Task: estimate the DFT (PBEsol) result for the PdSrSb(11-20) surface (P-6m2, no. 187) (9.1 Å slab).
Answer: surface energy per unit area 1.0 J/m^2

Task: estimate the r2SCAN+D3(BJ)-ATM result for AgCu7 (P2/m).
Answer: density of electronic states g(E) within roughly 0.4 eV on either side of the Fermi level 0.280 states/eV per atom

In experiments on undoped Mg2PN3 (Cmc21), the band gap is 5.0 eV (powder, diffuse reflectance).
Q: What does HSE06 hybrid DFT give for Mg-site Nb in wurtzite-derived Mg2PN3 (1 in every 12 substituted)?
A: The computed largest gap near EF is 1.783 eV, the computed E_LUMO − E_HOMO is 1.572 eV and the net magnetic moment of the simulation cell (spin only) is 3 μB.

Task: estimate the r2SCAN+D3(BJ)-ATM result for the MoTiNb2C4(100) surface (I-4m2, no. 119) (11.0 Å slab).
Answer: work function φ 3.7 eV

Q: What does optB88-vdW give for the In2PtRhBa(100) surface (P4/nmm, no. 129) (7.0 Å slab)?
A: The density of electronic states g(E) within roughly 0.2 eV on either side of the Fermi level is 0.505 states/eV per atom.

Q: What does r2SCAN meta-GGA give for Ag3Cd2BiO6 (C2/m) (remark: doubtful: the average over energy may be far from the value at the Fermi level itself, and can even change the other way)?
A: The density of electronic states g(E) within roughly 0.4 eV on either side of the Fermi level is 0.195 states/eV per atom.

Q: What does HSE06 hybrid DFT give for the La2Mg3Sr(110) surface (P4/mmm, no. 123) (11.3 Å slab) (remark: doubtful)?
A: The density of electronic states g(E) within roughly 0.2 eV on either side of the Fermi level is 0.720 states/eV per atom.

In experiments on CuInS2 (chalcopyrite, I-42d), the electron affinity is 4.04 eV.
Q: What does DFT-LDA give for the (11-20) surface of CuInS2 (R3m) (3.9 Å film)?
A: The conduction band minimum below the vacuum level is 4.2 eV.

Task: estimate the SevenNet-0 (machine-learned potential) result for BiSO3F (P21/m).
Answer: formation energy per atom -1.6 eV per atom

Q: What does SOGGA give for ZnCu2GeS2Te2 (Fmm2, no. 42)?
A: The density of electronic states g(E) within roughly 0.4 eV on either side of the Fermi level is 0.161 states/eV per atom.

Task: estimate the MS-B86bl result for Ge substituting for As in BaCu6As2 (P4/mmm) (12.5% Ge).
Answer: density of electronic states g(E) within roughly 0.4 eV on either side of the Fermi level 0.312 states/eV per atom

Q: What does r2SCAN meta-GGA give for the In2F3(010) surface (C2/m, no. 12) (8.6 Å slab)?
A: The computed Eg (direct) is 1.993 eV.

Task: estimate the DFT (PBEsol) result for Ag-site Pt (site 1 of 3) in In3Ag5 (Cmmm, no. 65) (1 in every 20 substituted).
Answer: density of electronic states g(E) within roughly 0.4 eV on either side of the Fermi level 0.315 states/eV per atom

Q: What does HSE06 hybrid DFT give for SrBaGe3 (Cmcm, no. 63)?
A: The computed energy gap is 0.0 eV.

Task: estimate the vdW-DF3-opt2 result for the (101) surface of Nb5Al3 (I4/mcm) (11.3 Å film).
Answer: work function φ 4.3 eV

Task: estimate the r2SCAN meta-GGA result for a neutral Hg-on-Te antisite in CdHg2SeTe2 (I-4m2) (30-atom cell, from the pure elements).
Answer: E_form 1.7 eV

Task: estimate the DFT (PBEsol) result for the (110) surface of ZrPtPdIn (F-43m) (6.9 Å film).
Answer: surface energy per unit area 1.5 J/m^2

Task: estimate the DFT (PBEsol) result for Co2Al (Cmmm).
Answer: computed energy gap 0.0 eV

Task: estimate the HISS result for the (110) surface of AgAuPdSn (F-43m) (13.8 Å film) (remark: doubtful).
Answer: work function φ 4.6 eV

Task: estimate the HSE06 hybrid DFT result for a neutral Br vacancy in a sheet of AgBrCl (36-atom cell) (remark: doubtful: the run may have ended in a false, metastable or unconverged electronic or spin state).
Answer: density of electronic states g(E) within roughly 0.4 eV on either side of the Fermi level 0.628 states/eV per atom

Task: estimate the DFT (PBEsol) result for the rock-salt CeN(110) surface (7.1 Å slab).
Answer: surface energy per unit area 1.8 J/m^2

Q: What does DFT-LDA give for K substituting for Ti in C15 TiCo2 (Fd-3m) (1 in 8)?
A: The density of electronic states g(E) within roughly 0.4 eV on either side of the Fermi level is 1.347 states/eV per atom.

Task: estimate the HSE06 hybrid DFT result for NiFr2H4 (I4/mmm, no. 139).
Answer: computed energy gap 2.5 eV

Q: What does r2SCAN meta-GGA give for a neutral U monovacancy in CaUO4 (R-3m, no. 166) (24 atoms/cell)?
A: The net magnetic moment of the simulation cell (spin only) is 6 μB and the maximum site-projected spin moment is 0.841 μB.

Task: estimate the r2SCAN meta-GGA result for the Pt4Ta3(110) surface (I4/mmm, no. 139) (7.1 Å slab).
Answer: surface energy per unit area 2.0 J/m^2

Q: What does r2SCAN meta-GGA give for S substituting for Br (next to 2 Ca) in Rb2CaBr4 (C2/m) (1 in 20)?
A: The net magnetic moment of the simulation cell (spin only) is 1 μB.

Q: What does DFT-LDA give for Li6NCl3 (P-3m1, no. 164) (remark: doubtful: it includes the strain energy of another functional's geometry)?
A: The formation energy per atom is -1.4 eV per atom.

Task: estimate the PBEsol+D3 result for Se-site As (site 2 of 5) in GaIn7Te3Se5 (P3m1, no. 156) (1 in every 15 substituted) (remark: doubtful).
Answer: net magnetic moment of the simulation cell (spin only) 0.384 μB and maximum site-projected spin moment 0.038 μB

Task: estimate the PBEsol+DMFT result for NiLaGeN (P4/nmm, no. 129).
Answer: largest lasting magnetic moment of any d shell in the paramagnetic regime 0.084 μB, max. d-shell μ_inst 0.989 μB and ratio of the quasiparticle effective mass to the band mass 1.210

Q: What does DFT (PBEsol) give for Sr-site W in SnSr2O4 (Cmce, no. 64) (1 in every 8 substituted)?
A: The ⟨dNN⟩ (dopant site, 8-fold coordination) is 2.571 Å and the change in cell volume per atom is 6.216 %.

Q: What does r2SCAN meta-GGA give for a neutral C monovacancy (next to 6 V) in InVTiC (P-3m1, no. 164) (32 atoms/cell)?
A: The density of electronic states g(E) within roughly 0.4 eV on either side of the Fermi level is 0.473 states/eV per atom.

Q: What does r2SCAN meta-GGA give for the ScLaSe2(11-20) surface (R-3m, no. 166) (4.0 Å slab)?
A: The work function φ is 2.7 eV.